First-principles data

* GaInO3 [P63/mmc], (0001) plane strained biaxially by +1.6%, remaining dimensions unchanged: r²SCAN directionally averaged hole effective mass (harmonic mean) 1.575 m0, E_strained − E_unstrained 8.074 meV/atom, mean in-plane stress (negative in compression) 6.748 GPa
* B2 YZn [Pm-3m], at 6 GPa: GGA-PBE atomic volume 21 Å3/atom; vs lab value: YZn (Pm-3m) at ambient pressure: volume 22.56 Å³/atom (diffraction)
* MoS3SeV [P3m1], (0001) plane strained biaxially by -3.6%, remaining dimensions unchanged: PBE+D3(BJ) density of states within about 0.2 eV of the Fermi energy 0.431 states/eV per atom, spin polarization P close to the Fermi level -18.91 %, maximum local spin moment 0.473 μB, E_strained − E_unstrained 37.49 meV/atom, mean in-plane stress (negative in compression) -10.08 GPa
* HfCo2PtSi4 [Pm]: r²SCAN density of states within about 0.2 eV of the Fermi energy 0.408 states/eV per atom
* Al2B6Mn [R-3m]: r²SCAN magnetic moment per atom 0.3 μB per atom
* scandium orthotantalate [P-4m2]: r2SCAN+D3(BJ) atomic volume 10 Å3/atom
* C2N3Zr5 [R-3m], biaxial ε∥ = +1.2%, (0001) plane: GGA-PBEsol atomic volume 12 Å3/atom
* Cu9V2Zr [R-3m]: GGA-PBE magnetic moment per atom 0.5 μB per atom
* GaIn2Te6Tl [P-6m2]: MACE-MPA-0 (machine-learned potential) atomic volume 35 Å3/atom
* ordered In0.5Ga0.5Se0.5Te0.5 [R3m], biaxial ε∥ = -1.2%, (0001) plane: HSE06@PBE theoretical direct gap Eg,dir 1.164 eV
* Hf2N2ClBr, sheet: GGA-PBE average in-plane Young's modulus Y2D 127.2 N/m
* ordered W0.5Mo0.5O3, nanosheet, in-plane strain: +1%, biaxial: DFT-LDA (remark: doubtful) VBM depth below vacuum 8.9 eV